Calculated properties

HSE06@PBE run on Ga2Al2P3Cl3, (100) slab, about 10 Å thick (on the ordered crystal's own axes), with N for the outermost P finished: theoretical energy band gap = 3.03 eV
HSE06@PBE run on monoclinic Li2CO3 finished: theoretical energy band gap = 7.24 eV; vs experiment: optical gap 7.5 eV (roughly, between 7.1 and 7.6 eV by the onset's assumed shape, at 295 K, by reflection electron energy loss spectroscopy)
PBE+D3(BJ) run on Y2GeI2 [R-3m], ultrathin sheet, 2 layers (remark: doubtful: the gap is so narrow that the bands may be crossed or inverted) finished: theoretical energy band gap = 0.11 eV
r2SCAN run on InGaAlAs3 [Imm2], (010) surface, 10.3 Å film finished: theoretical energy band gap = 1.06 eV
revPBE+D3(BJ) run on SrCaPCl (110) [P4/mmm], 6.1 Å film finished: theoretical energy band gap = 1.52 eV
PBE0@PBE run on ordered Hf0.5Zr0.5S1.5Se0.5 [Pm], ultrathin sheet, 2 layers finished: theoretical energy band gap = 2.28 eV
PBE run on Pt-Ag-Mg-Pb compound Pt4Ag4Mg3Pb [Pmm2] finished: theoretical energy band gap = 0.00 eV
PBEsol run on Ti-Mn-Co compound Ti2MnCo [P4/mmm], (110) face, 4.2 Å film (remark: doubtful) finished: theoretical energy band gap = 0.00 eV
PBEsol run on titanium niobium phosphide (TiNbP2) [Imm2] finished: theoretical energy band gap = 0.00 eV
r²SCAN+SOC run on face-centered cubic Pt (001), 9.9 Å film finished: theoretical energy band gap = 0.00 eV; vs experiment: bulk Pt (Fm-3m): band gap 0 eV (a metal, no gap)
PBE run on barium copper nickel arsenide (BaCuNiAs2) [I-4m2], (100) face, 6.3 Å film finished: theoretical energy band gap = 0.00 eV
rVV10 run on α-SnO [P4/nmm], sheet, 2 layers finished: theoretical energy band gap = 1.05 eV; vs experiment: SnO (P4/nmm): optical gap 4.2 eV (nanostructure, 1 layer, electron energy-loss onset)
HSE06@PBE run on Zn4SSeTe2 [Pmm2] finished: theoretical energy band gap = 1.72 eV
LAK run on galena (PbS) [Fm-3m], (001) face, 5.9 Å film finished: theoretical energy band gap = 2.10 eV; vs experiment: bulk PbS (cubic, Fm-3m): band gap 0.41 eV (298 K)
GFN1-xTB (tight binding) run on ordered Mo0.5W0.5Se2, ultrathin sheet finished: theoretical energy band gap = 1.64 eV
MS2 run on ordered Sn0.5Si0.5O2 [I4_1md] finished: theoretical energy band gap = 2.87 eV